DFT results

[r2SCAN+D3(BJ)] LaFBr2 in P63/mmc, uniaxial strain ∥ [11-20]: +0.75%: mean atomic volume = 27.0 A^3/atom
[PET-OMAD-S (machine-learned potential)] ordered Ta0.5Nb0.5Ru3 in P4/mmm: bulk elastic modulus = 280 GPa
[r2SCAN meta-GGA] ordered In0.8Ga0.2Sb in I-4: ρ_calc = 5.585 g/cm^3, average nearest-neighbor distance = 2.749 Å, cell parameter a = 10.22 Å, lattice parameter c = 6.472 Å, average Sb-site bond length (4 nearest neighbors) = 2.803 Å
[DFT (PBEsol)] MgZn5Se4Te2 in P31m: E_form = -0.65 eV/atom
[r2SCAN meta-GGA] Bi4O7 in P-1, under biaxial strain of +3% in the (100) plane: cell parameter a = 6.686 Å, unit-cell edge length b = 7.218 Å, lattice parameter c = 8.052 Å, ρ_calc = 8.780 g/cm^3, average nearest-neighbor distance = 2.126 Å, minimum first-shell coordination distance d_min of Bi = 2.057 Å [experimental value: Bi4O7 (P-1): a = 6.725, b = 6.995, c = 7.796 Å (295 K, synchrotron and neutron powder diffraction, on the paper's own axes)]
[MACE-MPA-0 (machine-learned potential)] LiScCuAl in F-43m, keeping the LiScAuAl lattice (remark: without LO-TO splitting): highest phonon wavenumber at q = 0 (without LO–TO splitting) = 357 cm-1
[HSE06 hybrid DFT] TaCr2Mn in F-43m, under biaxial strain of -1.2% in the (111) plane: lowest Γ-point phonon frequency excluding acoustic modes (imaginary reported as negative) = 215.4 cm-1
[DFT (PBEsol)] NiRu2Al3 in P-3m1: intrinsic resistivity at 300 K = 3.8 micro-ohm cm
[DD-RSH-CAM] PbS in P21/m, 3 GPa: calculated Eg^dir = 1.157 eV [experimental value: PbS (rocksalt, Fm-3m) at ambient pressure: smallest direct gap = 0.41 eV (300 K)]
[MGGAC] WMo2 in Fd-3m, on the lattice of WCr2: density of states within about 0.2 eV of the Fermi energy = 0.861 states/eV per atom
[EAM (force field)] hcp Ru in P63/mmc, uniaxial strain ∥ [0001]: +3%: lowest Γ-point phonon frequency excluding acoustic modes (imaginary reported as negative) = 186.6 cm-1
[r2SCAN meta-GGA] MgZn2SeTe2 in Imm2: ρ_calc = 4.836 g/cm^3, average nearest-neighbor distance = 2.548 Å, cell parameter a = 4.304 Å, unit-cell edge length b = 12.83 Å, lattice parameter c = 6.086 Å, average Mg-site bond length (4 nearest neighbors) = 2.691 Å
[DFT (PBEsol)] SnSbO2I in I4mm (remark: doubtful): me* = 0.27 m₀
[DFT (PBEsol)] CaMg3H4As4 in P2 (remark: doubtful): εs = 14.8
[DFT-LDA] Li3Te2 in P-3m1: density of states within about 0.2 eV of the Fermi energy = 0.634 states/eV per atom
[PBE0] CsRbK2Au2Sb2 in Pm: calculated Eg = 2.20 eV
[WC] Ta2NbSi in Ama2: mean atomic volume = 16.4 A^3/atom
[MS-B86bl] Pd3PtSi8 in Pm-3m: mean atomic volume = 16.0 A^3/atom
[EV93] Al2SnTe in I-42d: me* = 0.20 m₀
[HISS] KRbH2I4 in I422 (remark: doubtful: it includes the strain energy of another functional's geometry): formation energy referenced to the I4/mcm phases of RbHI2 and KHI2 = 1.852 meV per atom
[r2SCAN+D3(BJ)] Mg4ZnCdO6 in C2/m: calculated Eg = 3.02 eV
[DFT-LDA] TiMnTe4 in P-3m1: magnetic moment per atom = 0.45 Bohr magnetons per atom
[revTPSS] NbMoAl10 in P312: E_form = -0.23 eV/atom
[DFT (PBEsol)] Cu2Te in P63/mmc (remark: without LO-TO splitting): highest phonon wavenumber at q = 0 (without LO–TO splitting) = 221 cm-1
[HSE06 hybrid DFT] RbHgAlF6 in P312: mean atomic volume = 17.9 A^3/atom
[vdW-DF2] L10 NiFe in P4/mmm, +1.5% biaxial strain in the (110) plane: mean atomic volume = 12.2 A^3/atom [experimental value: unstrained NiFe (P4/mmm): volume = 11.49 Å³/atom (diffraction)]
[r2SCAN meta-GGA] Cs2NaInH6 in Fm-3m, 3 GPa (remark: without LO-TO splitting): highest phonon wavenumber at q = 0 (without LO–TO splitting) = 1431 cm-1
[HSE06 hybrid DFT] ordered GaAs0.75Sb0.25 in I-42m: E_form = -0.39 eV/atom
[r2SCAN meta-GGA] Pd4Zn2CdSn in P4/mmm: ρ_calc = 10.39 g/cm^3, average nearest-neighbor distance = 2.723 Å, cell parameter a = 4.421 Å, lattice parameter c = 6.439 Å, average Cd-site bond length (8 nearest neighbors) = 2.759 Å
[PET-OMat-S (machine-learned potential)] CaAl2O4 in P21/m, uniaxial strain ∥ [100]: -2.4%: E(ε) − E(0) = 7.359 meV per atom, uniaxial stress σ (positive in tension) = -9.371 GPa
[DFT (PBEsol)] TiMo in Cmmm: mean atomic volume = 15.4 A^3/atom
[DFT (PBEsol)] B2NP in R3m: mean atomic volume = 8.7 A^3/atom